First-principles data

1. intermetallic NbMnNiAl (No. 216): PBEsol formation energy -0.29 eV per atom
2. O5 Sc2 Se1 (No. 39): r2SCAN+rVV10 formation energy -2.74 eV per atom
3. Co<sub>2</sub>VSi<sub>2</sub> (cobalt vanadium silicide) (No. 139): MS1 formation energy -0.26 eV per atom
4. C<sub>6</sub>H<sub>2</sub>I<sub>2</sub>N<sub>2</sub>O (No. 19): rVV10 formation energy 0.09 eV per atom
5. Ge2 S1 Sn2 Te3 (No. 123): r2SCAN formation energy -0.10 eV per atom
6. Ba<sub>2</sub>InP<sub>2</sub> (barium indium phosphide) (No. 36): r2SCAN formation energy -0.99 eV per atom
7. Ti2IrPtCu2Al2 (P-4m2): r2SCAN formation energy -0.77 eV per atom
8. Rb<sub>4</sub>AgH<sub>5</sub> (rubidium silver hydride) (No. 166): r2SCAN formation energy -0.02 eV per atom
9. Ge1 Nb6 Sb1 (No. 200): RPA@r2SCAN formation energy -0.34 eV per atom
10. Cd4 Mg1 S1 Se4 (No. 160): PET-OMat-S (machine-learned potential) formation energy -0.75 eV per atom
11. GeSn2Se2Te (Fmm2): r2SCAN (remark: doubtful: it includes the strain energy of another functional's geometry) formation energy -0.25 eV per atom
12. intermetallic Co<sub>2</sub>NiIn<sub>2</sub> (No. 160): LDA (remark: doubtful: it includes the strain energy of another functional's geometry) formation energy 0.25 eV per atom
13. Au2 S3 Se1 Si1 Zn1 (No. 8): PBEsol+D3(BJ) (remark: doubtful: it includes the strain energy of another functional's geometry) formation energy -0.27 eV per atom
14. MnFe2Zn3 (Cmmm): PET-OMat-S (machine-learned potential) formation energy 0.01 eV per atom
15. Mg4RuZn3 (P4/mmm): LDA (remark: doubtful: it includes the strain energy of another functional's geometry) formation energy 0.02 eV per atom
16. intermetallic TaNb<sub>2</sub>Mo<sub>3</sub> (No. 139): HSE06 formation energy -0.16 eV per atom
17. Cd1 Na1 P1 S4 (No. 82): r2SCAN formation energy -0.73 eV per atom
18. Hg1 Pb2 S1 Se1 Te1 (No. 8): MACE-MPA-0 (machine-learned potential) formation energy -0.33 eV per atom
19. Ga1 In5 P3 Sb3 (No. 156): AM05 formation energy -0.09 eV per atom
20. intermetallic SrAuBi (No. 187): WC (remark: doubtful: it includes the strain energy of another functional's geometry) formation energy -0.69 eV per atom
21. Au2Pb (Fm-3m): RPA@r2SCAN formation energy 0.29 eV per atom [lab value: Au2Pb (Fd-3m): formation enthalpy = -9.3 kJ/mol, or -0.03213 eV/atom (298 K, drop solution calorimetry in liquid lead)]
22. LaRuC<sub>2</sub> (lanthanum ruthenium carbide) (No. 76): vdW-DF (remark: doubtful: it includes the strain energy of another functional's geometry) formation energy -0.27 eV per atom
23. Ti4MoCu3 (P4/mmm): SCAN+rVV10 (remark: doubtful: it includes the strain energy of another functional's geometry) formation energy -0.16 eV per atom
24. Al2 S1 Se1 Te1 (No. 1), P1 ordering, 52% unlike pairs: PET-OMat-S (machine-learned potential) formation energy -0.75 eV per atom
25. intermetallic TaNbCo<sub>3</sub>Ni<sub>3</sub> (No. 38): PBEsol formation energy -0.31 eV per atom
26. Pb<sub>3</sub>SrTa<sub>2</sub>O<sub>9</sub> (lead strontium tantalum oxide) (No. 164): MS1 formation energy -2.18 eV per atom
27. intermetallic ZrNb<sub>5</sub>Ir<sub>2</sub> (No. 115): N12 formation energy -0.43 eV per atom
28. ZrTi<sub>3</sub>Se<sub>8</sub> (zirconium titanium selenide) (No. 166): rVV10 formation energy -1.11 eV per atom
29. intermetallic Ti<sub>4</sub>AgAl<sub>5</sub> (No. 123): PBEsol formation energy -0.36 eV per atom
30. Al5SeP4 (R-3m): r2SCAN formation energy -0.47 eV per atom
31. Zr2Si (Pnma): r2SCAN formation energy -0.71 eV per atom [lab value: Zr2Si (CuAl2 type, I4/mcm): formation enthalpy = -50 kcal/mol (298 K)]
32. intermetallic NbIr<sub>2</sub>Al<sub>6</sub> (No. 69): PBEsol formation energy -0.52 eV per atom